Computed values

SrSnS₃ [No. 12] was studied in HSE06, where its E_form equals -1.09 eV per atom.

ordered CdS₀.₂₅Te₀.₇₅ [No. 121] was studied in PBEsol+D3, where its average volume per atom equals 30.8 Å³/atom.

Pd₂AuZn₃ [No. 123] was studied in rSCAN (remark: doubtful: it relaxed to a cell whose proportions differ from the given one's by over 8%), where its average volume per atom equals 14.5 Å³/atom.

GaAl₂B₂P₅ [No. 44] was studied in PET-OMAD-S (machine-learned potential), where its G_VRH equals 60.03 GPa, its VRH-averaged elastic modulus E equals 151.8 GPa, its ν_VRH equals 0.264, its empirically estimated Vickers hardness equals 9.065 GPa, its longitudinal sound velocity vl (polycrystalline) equals 7.859 km s⁻¹ and its transverse sound velocity vt of the polycrystalline aggregate equals 4.449 km s⁻¹.

Within rVV10, TaN₂F₄ [No. 2] (-3% uniaxial deformation along [001]) is found to have a lattice parameter a of 3.447 Å, a unit-cell parameter b of 4.646 Å, a cell parameter along the c axis of 7.217 Å, a crystal density of 4.100 g/cc, a mean distance to the closest neighbouring atom of 1.726 Å and a shortest N–neighbor distance in the first coordination shell of 1.104 Å.

Within PET-OMat-S (machine-learned potential), EuMg₂Ag [No. 63] is found to have a compression modulus of 35 GPa.

Within SCAN, Al₂CS [No. 115] is found to have a CBM effective mass of 0.27 m_e.

CdGa₂GeAs₄ [No. 121] (at the lattice parameters of CdGa₂SnAs₄) was studied in LDA, where its minimum optical phonon frequency ω_min at the Γ point (imaginary modes negative) equals 64.69 cm⁻¹.

BaSrNi2Ru2Ge4 [C222] was studied in PBEsol, where its Debye characteristic temperature from elastic data equals 312.8 K.

Within PBEsol, TiWPtAl₃ [No. 38] is found to have a longitudinal sound velocity vl (polycrystalline) of 5.458 km s⁻¹, a transverse sound velocity vt of the polycrystalline aggregate of 2.953 km s⁻¹ and a Debye characteristic temperature from elastic data of 398.8 K.

Within r²SCAN-L, CuAgCdGeTe₄ [No. 82] is found to have an average volume per atom of 30.8 Å³/atom.

ZrTi5O2 [Imm2] was studied in PBEsol (remark: doubtful: the cells may differ in a second way, such as a distortion that only some of them made, so their differences needn't come from the stated change), where its E_form equals -1.49 eV per atom.

Sr₂CaInO [No. 123] was studied in r2SCAN, where its E_form equals -1.50 eV per atom.

PbLaAuSeTe₂ [No. 63] was studied in PBEsol, where its compression modulus equals 50 GPa.

Cu₂GeTe₃ (copper germanium telluride) [No. 157] was studied in PET-OMat-S (machine-learned potential), where its G_VRH equals 11.00 GPa, its VRH-averaged elastic modulus E equals 30.65 GPa, its elastic modulus C11 equals 62.27 GPa, its elastic modulus C12 equals 47.92 GPa, its elastic modulus C13 equals 31.33 GPa and its elastic modulus C33 equals 81.56 GPa.

Within HSE06, FrGaTe₂ [No. 194] is found to have an average volume per atom of 35.0 Å³/atom.

Within PBEsol+D3(BJ), NaYOsH₆ [No. 216] is found to have a compression modulus of 79 GPa.

Within r2SCAN, Ta2VSi6 [C222] is found to have a ρ(300 K) of 36.0 μΩ·cm.

Cd6SeS3Te2 [C2] was studied in r2SCAN, where its average volume per atom equals 29.0 Å³/atom.

K₂CaMgF₆ [No. 225] was studied in PBEsol, where its static relative permittivity equals 13.4.

K₃RbMgAs₂ [No. 160] was studied in MN15-L, where its orientationally averaged effective hole mass (harmonic average) equals 1.967 m_e.

SrAl₄O₇ (strontium dialuminate) [No. 15] (+1% uniaxial deformation along [010]) was studied in r2SCAN, where its calculated smallest direct gap equals 4.405 eV. Measurements on SrAl4O7 (C2/c) find an optical gap of 5.11 eV (powder, doped with 15% Dy3+, combustion synthesis, UV absorption).

Within WC, wurtzite boron phosphide (+1.6% uniaxial deformation along [0001]) is found to have a calculated smallest direct gap of 2.824 eV. Experiment gives BP (F-43m) a smallest direct gap of 4.25 eV (film, photo- and electroreflectance).

Ag₂ZnGeTe₄ [No. 121] was studied in PET-MAD-S 1.6 (machine-learned potential), where its minimum optical phonon frequency ω_min at the Γ point (imaginary modes negative) equals 43.78 cm⁻¹, its lattice thermal conductivity (κxx + κyy + κzz)/3 at 300 K equals 2.093 W m⁻¹ K⁻¹, its lattice thermal conductivity perpendicular to the c axis at 300 K equals 2.234 W m⁻¹ K⁻¹, its κph ∥ c at 300 K equals 1.813 W m⁻¹ K⁻¹ and its Tr(κL)/3 at 300 K with zero isotopic mass variance equals 2.115 W m⁻¹ K⁻¹.